First-principles data

Task: estimate the r2SCAN result for the (11$\bar{2}$1) surface of Y$_{6}$MnBi$_{2}$ intermetallic in P$\bar{6}$2m, no. 189.
Answer: surface energy γ 1.02 J/m^2

Q: What does HSE06 give for the yttrium molybdenum oxide Y$_{2}$Mo$_{4}$O$_{15}$ in P2$_{1}$/c, no. 14?
A: The calculated E$_{gap}$ is 4.80 eV.
When it is measured, the optical gap is 3.5 eV (roughly, from a Tauc plot for an indirect gap, at an unstated temperature, by diffuse reflectance, on a powder).

Task: estimate the r2SCAN result for B19 MoPt.
Answer: volumetric mass density 15.98 g/cm³, energy relative to competing phases -58 meV per atom, energy of cohesion 6.00 eV atom⁻¹ and DOS at the Fermi level 0.69 per eV per atom
When MoPt (phase not stated) is measured, the density is 15.7 g/cm³ (approximate).

Q: What does Meep, on r2SCAN give for ZrCr2 in Cmcm?
A: The WGP ER (λ = 193 nm) is 13.2 dB and the transmission of the wire grid at 193 nm is 29 %.